Calculated properties

Calculations on a neutral Li self-interstitial (Li_i) in NbTaLi2O6 (R3) (40-atom supercell, referenced to the pure elements) with DFT-PBEsol yield a defect formation energy of -0.57 eV.
With DFT (LDA), we obtain for stishovite (SiO2) a volume of 7.7 Å³/atom. Experiment gives it a volume of 7.75 Å³/atom (diffraction).
Calculations on Ga3InSb4 (P-43m) with DFT-PBEsol yield an elastic constant C11 of 73.46 GPa, an elastic constant C12 of 36.23 GPa and a highest zone-centre vibration of the computed cell of 207.0 cm⁻¹.
Calculations on substitutional Bi on the Mg site (BiMg) in diopside (MgCaSi2O6) (C2/c) (1-in-4 replacement) with mBJ yield a net spin moment of the cell of 1 μB and a largest spin moment on one atom of 0.407 μB.
Calculations on a 2D sheet of Cr2Br5Cl with DFT-PBEsol yield a net moment of 0.75 μB/atom.
Calculations on HAlO2 (Cmc21) with PBE+D3(BJ) yield a volume of 8.0 Å³/atom. As measured, it has a volume of 8.16 Å³/atom (diffraction).
With DFT-PBEsol, we obtain for AgHF2(11-20) (R-3m) (5.6 Å thick) an electron affinity of 3.92 eV.
Calculations on the (001) surface of bcc Fe (Im-3m) (8.5 Å film) with WC (remark: doubtful: it includes the strain energy of another functional's geometry) yield a surface energy of 3.08 J/m2. In experiments on Fe (Im-3m), the mean surface energy is 2.17 J/m².
With DFT-PBE, we obtain for substitutional Pb on the In site (PbIn) (site 3 of 5) in GaIn5P2As4 (Pm) (1-in-10 replacement) a lattice constant a of 7.456 Å, a lattice constant b of 4.295 Å, a lattice constant c of 10.51 Å, a mean distance from the doped site to its 4 nearest neighbours of 2.760 Å and a change in volume per atom of 1.860 %.
Calculations on Nb substituting for Ta (next to 3 S and 3 Se) in TaWS2Se2 (P3m1) (1 in 6) with PBE+D3(BJ) yield a substitution energy of -0.09 eV.
Calculations on Cd3Mg3SeTe5 (P3m1) with MACE-MPA-0 (machine-learned potential) yield a shear modulus (Hill average) of 11.96 GPa, a Young's modulus (Hill average) of 32.16 GPa, an elastic constant C11 of 51.73 GPa, an elastic constant C12 of 28.48 GPa, an elastic constant C13 of 22.70 GPa and an elastic constant C33 of 58.57 GPa.
With LAK, we obtain for a neutral N vacancy (site 1 of 4) in Sc4AlInN6 (Cmmm) (24-atom cell, from the pure elements) (remark: doubtful: it includes the strain energy of another functional's geometry) a defect formation energy of 2.66 eV.
With DFT-HSE06, we obtain for a 2D sheet of Si3H an ionization energy of 5.04 eV.
Calculations on a neutral As vacancy (VAs) (next to 3 Al and 1 In) in AlIn2As3 (P3m1) (24-atom host supercell) with DFT-r2SCAN (remark: doubtful: the moment doesn't fit the electron count, so bands are partly filled on this k-mesh) yield a net spin moment of the cell of 0.776 μB and a largest spin moment on one atom of 0.049 μB.
Calculations on Al3GaPAs3 (Amm2) with DFT-PBE yield a density of 3.688 g/cm³, a mean distance to the nearest neighbour of 2.440 Å, a lattice constant a of 4.017 Å, a lattice constant b of 8.031 Å, a lattice constant c of 11.34 Å and a mean distance from As to its 4 nearest neighbours of 2.473 Å.
Calculations on W3MoTe8 (Pm) with r2SCAN+rVV10 (remark: doubtful: it includes the strain energy of another functional's geometry) yield an energy of formation of -0.15 eV/atom.
With DFT-PBE, we obtain for a neutral O vacancy (VO) (next to 1 Ga and 3 In) in GaIn2AlO6 (P-6m2) (40-atom host supercell) a mean outward shift of the defect site's first shell of neighbours of -0.002 Å and a largest shift of a host atom of 0.188 Å.
With DFT (LDA), we obtain for a sheet of β-GaSe (P63/mmc) (3 layers) a hole mass (harmonic mean over directions) of 1.739 m_e.
Calculations on PbGeSi6C6Sn2 (Pm) with DFT-PBE yield an energy of formation of 0.29 eV/atom.
Calculations on a 2D sheet of GaIn3Se4 (Cm) (2 layers thick) with PBE+D3(BJ) (remark: doubtful) yield an electron affinity of 4.67 eV.
Calculations on Au2O3(010) (Fdd2) (12.8 Å thick) with DFT-PBEsol yield a surface energy of 1.30 J/m2.
With PBE+D3, we obtain for CdMgS2(11-20) (P3m1) (8.1 Å thick) an ionization energy of 6.31 eV.
With PBE0@PBE, we obtain for alpha-Ga2O3(0001) (6.8 Å thick) an electron affinity of 3.52 eV. Experiment gives Ga2O3 (C2/m) an electron affinity of 4 eV.
With AM05, we obtain for a neutral In self-interstitial (In_i) in Al2InSb3 (P3m1) (36-atom supercell, referenced to the pure elements) (remark: doubtful: it includes the strain energy of another functional's geometry) a defect formation energy of 1.82 eV.
Calculations on a 2D sheet of SrH4O3 (Pmc21) (1 ML) with HSE06@PBE yield an ionization energy of 7.20 eV.
Calculations on GaBP2(11-20) (P3m1) (5.3 Å thick) with DFT-PBE yield an electron affinity of 5.21 eV.
Calculations on a (100) slab of VO2(R) (9.2 Å thick) with vdW-DF-cx (remark: doubtful: it includes the strain energy of another functional's geometry) yield a surface energy of 0.98 J/m2.
With PET-OMat-S (machine-learned potential), we obtain for Pt3In5Ga (I-4m2) a volume of 21.9 Å³/atom.
With rev-vdW-DF2, we obtain for SnGeSSe (Pm) a lattice constant a of 4.417 Å, a lattice constant b of 3.939 Å, a lattice constant c of 11.11 Å, a density of 5.196 g/cm³, a mean distance to the nearest neighbour of 2.553 Å and a β of the conventional cell of 90.27 °.
Calculations on the (110) surface of NiH (Fm-3m) (5.3 Å film) with DFT-PBE yield a computed band gap of 0.00 eV.
With DFT-PBE, we obtain for substitutional N on the O site (NO) (site 1 of 3) in Ta2O5 (Pbam) (1-in-20 replacement) a computed widest gap near the Fermi level of 1.383 eV and a computed gap between filled and empty levels of 1.359 eV. As measured, undoped Ta2O5 (phase not stated) has a band gap of 3.85 eV (crystalline).
With PBE+D3(BJ), we obtain for a neutral Te vacancy in In4TeSeS2 (P3m1) (32-atom cell) a mean outward shift of the defect site's first shell of neighbours of -0.345 Å and a largest shift of a host atom of 0.362 Å.